DFT results

According to PBEsol+D3, Ca₂ZnGa (Fm3̄m) (on the lattice of Ca2AuGa) (remark: without LO-TO splitting) has a top zone-centre optical mode of 203 cm^-1.
At the DFT (r2SCAN) level, In₂Ga₂N₃As (Pmm2) (+3.6% biaxial strain in the (010) plane) (remark: without LO-TO splitting) shows a top zone-centre optical mode of 535 cm^-1.
At the DFT (r2SCAN) level, In₂AlSb₃ (Imm2) (remark: without LO-TO splitting) shows a top zone-centre optical mode of 302 cm^-1.
At the hybrid DFT (HSE06) level, FePtNi (I4mm) (remark: doubtful: it relaxed to a cell whose proportions differ from the given one's by over 8%; without LO-TO splitting) shows a top zone-centre optical mode of 266 cm^-1.
According to DFT (PBEsol), NaSr₂LaSe₄ (P2/m) (-1% biaxial strain in the (001) plane) (remark: without LO-TO splitting) has a top zone-centre optical mode of 181 cm^-1.
According to DFT (PBEsol), Ca₆S₅Se (C2/m) (at 6 GPa) (remark: without LO-TO splitting) has a top zone-centre optical mode of 300 cm^-1.
At the DFT (PBEsol) level, Ba₂SiSe₅ (Cm) (remark: without LO-TO splitting) shows a top zone-centre optical mode of 449 cm^-1.
At the PET-OMAD-S (machine-learned potential) level, InAl3N3As (Pm) (at 4 GPa) (remark: without LO-TO splitting) shows a top zone-centre optical mode of 735 cm^-1.
At the hybrid DFT (HSE06) level, Rb2NaCaF6 (Fm-3m) (remark: without LO-TO splitting) shows a top zone-centre optical mode of 393 cm^-1.
According to r2SCAN+D3(BJ), fluorite-type strontium dichloride (Fm3̄m) (-1.6% uniaxial strain along [110]) (remark: without LO-TO splitting) has a top zone-centre optical mode of 192 cm^-1.
At the PET-OMAD-S+D3(BJ) (machine-learned potential) level, Li2MgZrSe4 (P2/m) (remark: without LO-TO splitting) shows a top zone-centre optical mode of 323 cm^-1.
According to GFN1-xTB (tight binding), Ge7C (Pm) (remark: without LO-TO splitting) has a top zone-centre optical mode of 444 cm^-1.
At the hybrid DFT (HSE06) level, Li₃BiSe₃S (Cm) (remark: without LO-TO splitting) shows a top zone-centre optical mode of 380 cm^-1.
At the GFN1-xTB (tight binding) level, Si2CN4 (Aea2) (remark: without LO-TO splitting) shows a top zone-centre optical mode of 2265 cm^-1.
According to DFT (r2SCAN), HgPbSn₂Te₄ (P2/m) (remark: without LO-TO splitting) has a top zone-centre optical mode of 117 cm^-1.
At the DFT (PBEsol) level, NaInTe₂ (C2) (remark: without LO-TO splitting) shows a top zone-centre optical mode of 189 cm^-1.
At the MACE-MPA-0 (machine-learned potential) level, BaRh2GeAs (I4mm) (+1.5% biaxial strain in the (001) plane) (remark: without LO-TO splitting) shows a top zone-centre optical mode of 221 cm^-1.
According to DFT (r2SCAN), Hf4C (Pm-3m) (remark: without LO-TO splitting) has a top zone-centre optical mode of 510 cm^-1.
According to PET-OMAD-S (machine-learned potential), SrGaAs (P3m1) (remark: without LO-TO splitting) has a top zone-centre optical mode of 196 cm^-1.
According to hybrid DFT (HSE06), Na2Zn2GeSn (P-6m2) (remark: without LO-TO splitting) has a top zone-centre optical mode of 197 cm^-1.
According to DFT (r2SCAN), NiAuPb₂ (P3̄m1) (-1.2% biaxial strain in the (10-10) plane) (remark: without LO-TO splitting) has a top zone-centre optical mode of 204 cm^-1.
According to DFT (r2SCAN), In₂AlGaP₃As (Cm) (+0.5% biaxial strain in the (010) plane) (remark: without LO-TO splitting) has a top zone-centre optical mode of 396 cm^-1.
According to DFT (PBEsol), MgYRhCu (F4̄3m) (remark: without LO-TO splitting) has a top zone-centre optical mode of 251 cm^-1.
At the DFT (LDA) level, silyl bromide (Cmc2₁) (at 3 GPa) (remark: doubtful: it relaxed to a cell whose proportions differ from the given one's by over 8%; without LO-TO splitting) shows a top zone-centre optical mode of 2228 cm^-1.
At the DFT (PBEsol) level, MgNi₄Sb (F4̄3m) (remark: without LO-TO splitting) shows a top zone-centre optical mode of 357 cm^-1.
According to DFT (PBEsol), InAlSb2 (P-4m2) (-1.6% biaxial strain in the (001) plane) (remark: without LO-TO splitting) has a top zone-centre optical mode of 326 cm^-1.
At the DFT (PBEsol) level, Rb₂NaHgF₆ (Fm3̄m) (on the lattice of Rb2NaZnF6) (remark: without LO-TO splitting) shows a top zone-centre optical mode of 528 cm^-1.
At the hybrid DFT (HSE06) level, L12 TiPd₃ (+2% biaxial strain in the (001) plane) (remark: without LO-TO splitting) shows a top zone-centre optical mode of 216 cm^-1.
At the DFT (r2SCAN) level, 3C-SiC (F-43m) (+4.5% biaxial strain in the (111) plane) (remark: without LO-TO splitting) shows a top zone-centre optical mode of 782 cm^-1. Measurements on unstrained SiC (3C (zinc blende), F-43m) find a highest zone-centre phonon of 797.5 cm⁻¹ (292 K, FTIR reflectance).
According to DFT (r2SCAN), NaIn₂I₃ (Immm) (-1.5% biaxial strain in the (010) plane) (remark: without LO-TO splitting) has a top zone-centre optical mode of 141 cm^-1.
At the DFT (PBEsol) level, Pb₄SSe₂Te (P2/m) (-1.6% biaxial strain in the (001) plane) (remark: without LO-TO splitting) shows a top zone-centre optical mode of 167 cm^-1.
At the MACE-MPA-0 (machine-learned potential) level, MnGeAl (P4/nmm) (on the lattice of MnCoAl) (remark: without LO-TO splitting) shows a top zone-centre optical mode of 447 cm^-1.